DFT results

ordered AlTe0.5Se0.5, antimony substitutional on selenium in a sheet, 1 in 9 by DFT-PBEsol (remark: doubtful) => electron affinity (EA) 5.0 eV
lithium metatitanate (space group C2/c), (010) surface plane, 12.8 Å film by revPBE => electron affinity (EA) 4.2 eV
GST225 (space group Cm), (010) surface plane, 12.0 Å film by AM05 => electron affinity (EA) 3.9 eV
SnGe2N4 (space group P21/m), (010) surface, 4.8 Å film by DFT-r2SCAN => electron affinity (EA) 5.8 eV
Ga2AlAs3 (space group P3m1), (11-20) surface, 4.1 Å film by DFT-PBE => electron affinity (EA) 3.6 eV
Ga3AsSb2 (space group I-4m2), (100) surface plane, 8.4 Å film by AM05 => electron affinity (EA) 3.8 eV
MgZn3S2Se2 (space group P3m1), (11-20) surface, 4.0 Å film by PBEsol+D3(BJ) => electron affinity (EA) 3.1 eV
alpha-germanium(II) sulfide, sheet, 3 layers by DFT-r2SCAN => electron affinity (EA) 3.5 eV; vs measured: GeS (Pnma): electron affinity 4.11 eV (photoemission ionisation energy minus band gap)